First-principles data

At the r²SCAN+rVV10 level, the (01-15) surface of ZnInAsTe (R3m) (remark: may be polar) shows a surface energy of 0.8 J/m2.
At the r2SCAN level, a (121)-oriented surface of Hf3Ge (#86) shows a surface energy of 2.1 J/m2.
At the r2SCAN level, a (10-17)-oriented surface of Li3Mg5PbBi3 (#160) shows a surface energy of 0.5 J/m2.
According to r2SCAN, Ni3Al13 (#161) has a spin polarisation of the current, negative for the minority spin of 0.00 %, a lowest plasma frequency of any direction of 3.21 eV, a highest plasma frequency of any direction of 3.34 eV, a resistivity times mean free path of 20.9 10⁻¹⁶ Ω m², a resistivity times mean free path, along the best axis of 20.5 10⁻¹⁶ Ω m² and a resistivity times mean free path, along the worst axis of 21.1 10⁻¹⁶ Ω m².
At the r2SCAN level, the neutral S vacancy (VS) in RbMgAuS2 (#67) (S-rich) shows a formation energy of 2.5 eV.
At the r²SCAN+rVV10 level, the (100) surface of AgBiTe (C2/m) shows a surface energy of 0.3 J/m2.
According to r2SCAN, ThCu2Ge2 (#139) has a formation energy of -0.5 eV/atom.
At the r2SCAN level, MgSeO4 (Cmcm) shows a density of 3.84 g/cm³, an energy above competing phases of -65 meV/atom and a cohesive energy of 4.15 eV/atom.
At the RPBE level, the (510) surface of Mn3Pt7 (C2/m) shows an adsorption energy of H by RPBE of -0.367 eV, an adsorption energy of CO by RPBE of -1.39 eV and an adsorption energy of H less that of CO by RPBE of 1.02 eV.
At the r2SCAN level, ScPt2In2 (#164) shows a bulk modulus of 127 GPa.
At the r²SCAN+rVV10 level, AcNbO4 (#88) shows a magnetic moment of 0.0 μB/atom.
According to r²SCAN+rVV10, Cs2Cu2SnTe4 (#72) (no spin) has a density of 5.53 g/cm³ and a cohesive energy of 3.16 eV/atom.
At the r2SCAN level, Li3Cd2SbO6 (#12) shows a bulk modulus of 90 GPa.
At the the study of doping limits (r²SCAN, against HSE06's band edges) level, MgCdO2 (#166) shows a n-type doping limit below the conduction-band bottom of -0.32 eV and a p-type doping limit above the valence-band top of 0.62 eV.
At the r²SCAN, against HSE06's band edges level, a Cu-on-Sr substitution (CuSr) in Sr2Ti3O8 (#12) shows a defect's donor level, below the conduction-band bottom of 3.20 eV, a defect's acceptor level, above the valence-band top of 2.46 eV and a defect's deepest level, from the nearer band edge of 2.03 eV.
At the r2SCAN level, LiCu2P2 (#139) shows a bulk modulus of 100 GPa.
According to r2SCAN, the (0001) surface of HgPb4 (R-3m) has an adsorption energy of whole NH3 in r2SCAN of -0.13 eV.
At the r²SCAN+rVV10 level, BaNd2S4 (#122) shows a volume of 24 Å³/atom.
According to HSE06 with spin-orbit coupling where it matters, at 300 K, RaSrTi2O6 (#123) has a density-of-states mass of the electrons in HSE06 of 1.84 mₑ.
At the PBEsol level, rock-salt LuTe (Fm-3m) shows a bulk modulus of 74 GPa.
According to r2SCAN, Ca2Pt8P (#38) has a magnetic moment of 0.0 μB/atom.
According to r2SCAN, LiCa2CuN2 (#136) has a density of 3.25 g/cm³, an energy above competing phases of -43 meV/atom and a cohesive energy of 3.96 eV/atom.
At the HSE06 level, HP-bismuth oxide shows a theoretical least direct gap of 2.63 eV. In the lab, Bi2O3 (β, tetragonal, P-421c) shows a band gap of 2.58 eV.
According to r²SCAN+rVV10, Zr6N (#162) has a theoretical band gap of 0.0 eV.
At the HSEsol level, Sc7NbMo12O48 (#1) shows a theoretical band gap of 0.7 eV.
At the r2SCAN level, a (102)-oriented surface of MnCoAl2 (#123) (slab: large) shows an adsorption energy of F by r2SCAN of -1.57 eV.
At the derived from a search for surface states (r²SCAN) level, ZnBe2Te3 (#44) (remark: may differ on a face or cut of like energy) shows a share of the crystal's semilocal gap that the face keeps of 88 %.
At the r2SCAN level, L12 HfRh3 shows a volume of 15 Å³/atom. When it is measured, the volume is 14.96 Å³/atom (diffraction).
According to r²SCAN+rVV10, Hf4Cd2N (#227) has a density of 12.59 g/cm³, an energy above competing phases of 136 meV/atom, a cohesive energy of 5.42 eV/atom and a states at Fermi level of 0.59 per eV per atom.
According to HSE06, K2CuCl5 (I4mm) has a theoretical band gap of 1.1 eV.
According to r2SCAN, a (010)-oriented surface of Hg3TeS2 (#44) has an adsorption energy of whole H2 in r2SCAN of -0.07 eV.
At the PBEsol level, a (11-22)-oriented surface of Nb5Si3B (#193) shows a work function of 4.3 eV.